Calculations on LuTe in P6_3/mmc with PBE+D3(BJ) yield a density of states within about 0.2 eV of the Fermi level of 0.789 states/eV per atom, a mean Fermi velocity of 4.045 10⁵ m/s and an energy relative to the rocksalt structure of -47.94 meV/atom.
Calculations on CdHgS2 in P-4m2 (-2.25% (001) biaxial strain, out-of-plane dimension fixed) with WC yield a theoretical band gap of 0.20 eV.
Calculations on Mg3ZnSi4As8 in P1 with MACE-MPA-0+D3(BJ) (machine-learned potential) (remark: without LO-TO splitting) yield a top optical phonon of 392 cm⁻¹.
With HSE06@PBE, we obtain for KSrCO3F in P-6m2 a theoretical smallest direct gap of 5.998 eV. In the lab, it shows an optical gap of 6.36 eV (single crystal, UV transmission cut-off wavelength).
With rev-vdW-DF2, we obtain for B3GaN2P2 in Cm a volume of 10.3 Å³ per atom.
With PBEsol, we obtain for Al2GaInN4 in P3m1 a volume of 11.9 Å³ per atom.
With PBEsol+D3(BJ), we obtain for a freestanding sheet of S2Sn a mean electron mass of 0.35 electron masses.
Calculations on 1T-Se2Sn (under uniaxial strain of -0.75% in the [1-100] direction) with GW (G0W0 from PBEsol) yield a theoretical smallest direct gap of 1.350 eV. In experiments on unstrained Se2Sn (CdI2 type, P-3m1), the smallest direct gap is 1.62 eV (single crystal, 300 K, forbidden direct transitions, optical absorption edge).
With r2SCAN, we obtain for CHgOSn in R3m (sheared by +3.6% between the [1-100] and [0001] axes) an energy relative to the unstrained cell of 2.547 meV/atom and a shear stress of 1.297 GPa.
Calculations on Ge2NiPt in Pmc2_1 with PET-OMat-S (machine-learned potential) yield a volume of 15.2 Å³ per atom.
With r2SCAN, we obtain for Na4Mg2SeS3 in P1 a density of 2.069 g/cm³, a mean distance to the nearest neighbour of 2.637 Å, a lattice constant a of 7.815 Å, a lattice constant b of 7.818 Å and a lattice constant c of 8.877 Å.
With PBE+D3(BJ), we obtain for Mo3Se8Ta in P-6m2 ((0001) in-plane biaxial strain of +1.6%) a lattice constant a of 3.370 Å, a lattice constant c of 25.21 Å, a density of 7.371 g/cm³, a mean distance to the nearest neighbour of 2.556 Å, a shortest distance from Se to its first shell of neighbours of 2.546 Å and a longest distance from Se to its first shell of neighbours of 2.584 Å.
With MACE-MPA-0 (machine-learned potential), we obtain for Ga2N5Sc2Y in R-3m (remark: without LO-TO splitting) a top optical phonon of 587 cm⁻¹.
With EAM (force field), we obtain for AgNiPt2 in P4/mmm a lowest optical phonon at the zone centre (negative if imaginary) of 110.8 cm⁻¹.
With PBEsol, we obtain for S2ScTl in P6_3/mmc ((10-10) in-plane biaxial strain of +1%) a volume of 22.5 Å³ per atom.
Calculations on a freestanding sheet of Bi2SeTe2 (isotropic in-plane strain of -0.8%) with PET-MAD-S 1.6 (machine-learned potential) yield a lowest optical phonon at the zone centre (negative if imaginary) of 33.57 cm⁻¹.
Calculations on GeS2Sc2Te2 in I-4m2 with PBE yield a theoretical band gap of 0.37 eV.
Calculations on C2WZr in P-6m2 (under uniaxial strain of -1.2% in the [1-100] direction) with PBEsol yield a density of states within about 0.2 eV of the Fermi level of 0.641 states/eV per atom, a mean Fermi velocity of 3.143 10⁵ m/s, an energy relative to the unstrained cell of 2.243 meV/atom and a uniaxial stress, positive in tension of -5.034 GPa.
With r2SCAN, we obtain for AlNbO4 in P-4m2 (remark: doubtful) a mean electron mass of 0.75 electron masses.
Calculations on BP in P-6m2 with rev-vdW-DF2 yield a bulk modulus of 71 GPa. In the lab, BP (zinc blende, F-43m) shows a bulk modulus of 173 GPa (elastic measurements).
With LDA, we obtain for Se2V in P-3m1 (remark: not the ground state) a density of states within about 0.2 eV of the Fermi level of 0.710 states/eV per atom, a mean Fermi velocity of 3.342 10⁵ m/s, a spin polarisation near the Fermi level of 0.87 %, a shear modulus (Hill average) of 34.04 GPa, a Young's modulus (Hill average) of 83.14 GPa and an elastic constant C11 of 168.3 GPa.
With PBE+D3(BJ), we obtain for AlB7N8 in Cmm2 (under uniaxial strain of -1% in the [001] direction) a hole mass (harmonic mean over directions) of 1.803 m_e, an energy relative to the unstrained cell of 2.100 meV/atom and a uniaxial stress, positive in tension of -6.931 GPa.
Calculations on Ga3In2N5 in C2 (under uniaxial strain of -1% in the [010] direction) with PBEsol (remark: doubtful) yield a uniaxial stress, positive in tension of -1.374 GPa.
With r2SCAN, we obtain for PbZrTe3 in P63/mmc (remark: doubtful) a density of states within about 0.2 eV of the Fermi level of 0.402 states/eV per atom.
With PET-OMat-S (machine-learned potential), we obtain for AlAs3Ga3Sb in Cm a volume of 25.2 Å³ per atom.
Calculations on rutile O2Sn (at 5 GPa) with rigid-ion Morse (force field) yield a lowest optical phonon at the zone centre (negative if imaginary) of 157.8 cm⁻¹.
Calculations on cubic perovskite O3PbSn in Pm-3m with optB88-vdW yield a shear modulus (Hill average) of 85.69 GPa, a Young's modulus (Hill average) of 217.5 GPa, an elastic constant C11 of 285.2 GPa, an elastic constant C12 of 93.13 GPa and an elastic constant C44 of 79.43 GPa.
With PBE, we obtain for MoNbSe6Sn in P3m1 a density of states within about 0.2 eV of the Fermi level of 0.411 states/eV per atom.
Calculations on zinc-blende InP ((001) in-plane biaxial strain of +3%) with RPBE yield a lowest optical phonon at the zone centre (negative if imaginary) of 260.7 cm⁻¹.
Calculations on Si2C3 in R3m with rev-vdW-DF2 yield a volume of 10.0 Å³ per atom.
Calculations on SSeTa2 in P-6m2 with PBE yield a volume of 16.5 Å³ per atom.
Calculations on NbO in Pm-3m (+2% (001) biaxial strain, out-of-plane dimension fixed) with PBEsol yield a mean distance to the nearest neighbour of 2.110 Å, a shortest distance from Nb to its first shell of neighbours of 2.096 Å and a longest distance from Nb to its first shell of neighbours of 2.138 Å.